| Crystal | Symmetry | Case | lab value | Theory | Remark | Result |
|---|---|---|---|---|---|---|
| tetragonal Ga$_{2}$Se$_{3}$ | I4$_{1}$md | - | Ga2Se3 (F-43m): refractive index 2.7 (Wemple-DiDomenico fit to the index from reflectance below the gap); Ga2Se3 (phase not stated): electronic permittivity 8.9 | SOGGA | - | lowest optical phonon frequency at Γ (imaginary shown as negative) 42.18 cm^-1; average ε$_{∞}$ 6.335; long-wavelength index of refraction (isotropic average) 2.517; double refraction (n$_{e}$ − n$_{o}$) -0.103 |
| H2SO4 | C2/c | at 1.5 GPa | - | r2SCAN+rVV10 | - | calculated bandgap energy 7.11 eV |
| trigonal YPd$_{2}$ZnGa$_{2}$ | P$\bar{3}$m1 | - | - | PET-OMat-S (machine-learned potential) | - | bulk modulus B$_{0}$ 96 GPa |
| tetragonal V$_{3}$PdCu | I4mm | - | - | r2SCAN+SOC | - | enthalpy of formation -0.12 eV atom⁻¹ |
| rhombohedral ordered In$_{0.5}$Al$_{0.5}$P$_{0.25}$Sb$_{0.75}$ | R3m | biaxial ε$_{∥}$ = -2%, (0001) plane | - | AM05 | - | volume per atom 29.1 A^3/atom |
| CsCuTe | P-6m2 | - | - | evGW0@r2SCAN | - | calculated bandgap energy 1.35 eV |
| monoclinic Ca$_{5}$As$_{8}$ | C2/m | - | - | optPBE-vdW | - | orientationally averaged effective hole mass (harmonic average) 0.251 mₑ |
| orthorhombic SrPdAuGe$_{2}$ | F222 | - | - | r2SCAN+SOC | - | volume per atom 20.5 A^3/atom |
| triclinic Cd$_{2}$HgS$_{2}$Se | P1 | - | - | PET-OMAD-S (machine-learned potential) | without LO-TO splitting | ω$_{max}$(Γ) 321 cm^-1 |
| ZnScSe2 | R-3m | on the lattice of MgScSe2 | - | HISS | without LO-TO splitting | ω$_{max}$(Γ) 294 cm^-1 |
| wurtzite GaP | P6$_{3}$mc | biaxial ε$_{∥}$ = -2.25%, (11$\bar{2}$0) plane | - | LDA | - | E$_{strained}$ − E$_{unstrained}$ 12.46 meV/atom; mean in-plane normal stress in the tension-positive convention -4.436 GPa |
| tetragonal ordered Ir$_{2}$NiAl$_{0.5}$In$_{2.5}$ | I4/mmm | - | - | PBEsol | without LO-TO splitting | ω$_{max}$(Γ) 274 cm^-1 |
| hexagonal PtSn | P6$_{3}$/mmc | in the TiSn lattice | - | PET-OMat-S (machine-learned potential) | without LO-TO splitting | ω$_{max}$(Γ) 147 cm^-1 |
| triclinic AgZnInSe$_{3}$ | P1 | - | - | HSE12s | - | volume per atom 26.4 A^3/atom |
| monoclinic Mo$_{3}$S$_{5}$Te | Cm | - | - | rVV10 | - | density ρ 5.325 g/cm^3; average nearest-neighbor distance ⟨d$_{NN}$⟩ 2.471 Å; lattice parameter a 5.667 Å; cell length b 9.810 Å; cell parameter along the c axis 6.712 Å; angle between the a and c axes of the conventional cell 105.8 deg |
| monoclinic KSbO$_{2}$ | C2/c | - | - | PBEsol | - | static dielectric constant ε$_{0}$ 10.7 |